First-principles data

| Formula | Space group | Functional | Result | expt. |
|---|---|---|---|---|
| Sm2MnRhO6 | P21/c, no. 14 | harmonic phonons in HSE06 (with PBEsol+U's Born charges) | highest Γ-point phonon frequency without LO-TO splitting (HSE06) 703 cm-1; minimum phonon frequency ω_min from the HSE06 hybrid functional (negative if imaginary, otherwise 0) -139 cm-1; lowest zone-center optical phonon frequency (HSE06, imaginary shown as negative) 92 cm-1; phonon ω_min over cell-doubling q (HSE06, < 0 if imaginary) -139 cm-1; highest HSE06 phonon frequency 726 cm-1 | - |
| Zn2SnO4 | R-3 | harmonic phonons in HSE06 (as a correction to r2SCAN's) | highest Γ-point phonon frequency without LO-TO splitting (HSE06) 719 cm-1; minimum phonon frequency ω_min from the HSE06 hybrid functional (negative if imaginary, otherwise 0) -19 cm-1; lowest zone-center optical phonon frequency (HSE06, imaginary shown as negative) -19 cm-1; phonon ω_min over cell-doubling q (HSE06, < 0 if imaginary) -13 cm-1; highest HSE06 phonon frequency 739 cm-1 | Zn2SnO4 (inverse spinel, Fd-3m): highest zone-centre phonon 667 cm⁻¹ (ceramic, 300 K, Raman spectroscopy) |
| Ba2MnTiO6 | Fm-3m | harmonic phonons in HSE06 (as a correction to r2SCAN's, with PBEsol+U's Born charges) | highest Γ-point phonon frequency without LO-TO splitting (HSE06) 732 cm-1; minimum phonon frequency ω_min from the HSE06 hybrid functional (negative if imaginary, otherwise 0) -171 cm-1; lowest zone-center optical phonon frequency (HSE06, imaginary shown as negative) -171 cm-1; phonon ω_min over cell-doubling q (HSE06, < 0 if imaginary) -157 cm-1; phonon ω_max (HSE06) 735 cm-1 | - |